{"compound": "ordered Sc₀.₇₅Al₀.₂₅N", "space_group": "P4/mmm, tetragonal", "method": "PBEsol", "remark": "without LO-TO splitting", "highest zone-center phonon [cm-1]": 739}
{"compound": "Pd2Ag7Cu3Sn4", "space_group": "Pm", "method": "SCAN", "calculated band gap [eV]": 0.00}
{"compound": "fluorite-type In₂Au", "system": "(001) plane strained biaxially by +0.5%", "method": "PBEsol", "volume [Å³/atom]": 23.2, "measured": "unstrained In2Au (Fm-3m): volume = 22.91 Å³/atom (diffraction)"}
{"compound": "ZrSi₃C₂Ge₂", "space_group": "P3m1, trigonal", "method": "r2SCAN", "density of states within about 0.2 eV of the Fermi level [states/eV per atom]": 0.306}
{"compound": "EuCa intermetallic", "space_group": "P4/mmm, tetragonal", "method": "PBE", "remark": "not the ground state", "magnetic moment [μB/atom]": 3.77}
{"compound": "SrVCr2O7", "space_group": "Pmmn", "method": "PBE+U", "lattice constant a [Å]": 5.415, "lattice constant b [Å]": 10.61, "lattice constant c [Å]": 5.504}
{"compound": "PbF2", "space_group": "Fm-3m", "system": "+1.5% biaxial strain in the (111) plane", "method": "GW (G0W0 from PBE)", "calculated band gap [eV]": 6.21, "measured": "unstrained PbF2 (Fm-3m): band gap = 5.84 eV (298 K, reflectance)"}
{"compound": "KSnAs (potassium tin arsenide)", "space_group": "P6₃mc, hexagonal", "method": "PET-OMAD-S+D3(BJ) (machine-learned potential)", "formation energy [eV/atom]": -0.41}